Simulation summary

A neutral Si-on-W antisite in tetragonal WSi2 (I4/mmm) (under -3.6% of biaxial strain in the (001) plane, 27-atom cell) was studied in PBEsol, where its D(E) averaged from about 0.4 eV below to about 0.4 eV above E_F equals 0.246 states/eV per atom.

Pb₂Al₂ZrCa (I4mm) was studied in LDA (remark: without LO-TO splitting), where its top zone-centre optical mode equals 292 cm⁻¹.

A sheet of WMoReS6 (Cm) (1 layer) was studied in r2SCAN+D3(BJ), where its mean nearest-neighbor separation equals 2.383 Å, its geometric thickness (center to center of the outermost atoms) equals 3.137 Å, its lattice parameter along the a axis equals 3.162 Å and its unit-cell edge length b equals 16.73 Å.

Within PBE, a wurtzite InAs(11-20) slab (4.4-Å-thick slab) is found to have a surface energy γ of 0.3 J m⁻². When InAs (F-43m) is measured, the surface energy is 0.43 J/m² (single crystal, (110) face, indentation).

The (001) surface of α-cristobalite GeO2 (P41212) (9.1 Å film) was studied in HSE03, where its calculated band-gap energy equals 3.5 eV. When bulk GeO2 (rutile, P42/mnm) is measured, the band gap is 4.68 eV.

a Lu₂Si₂O₇(110) slab (C2/m) (15.9-Å-thick slab) was studied in PBE, where its calculated band-gap energy equals 4.2 eV. In experiments on bulk Lu2Si2O7 (C2/m), the optical gap is 7.15 eV (10 K, exciton peak in synchrotron VUV luminescence excitation).

Within r2SCAN, Ag₂SbPS₆ (Cm) is found to have an average bond length from P to its 4 closest atoms of 2.066 Å and an average bond length from Sb to its 4 closest atoms of 2.383 Å.

Within WC, Ti₂SiGe (C2/m) is found to have a D(E) averaged from about 0.2 eV below to about 0.2 eV above E_F of 0.544 states/eV per atom and an avg. Fermi velocity v_F of 3.365 10⁵ m/s.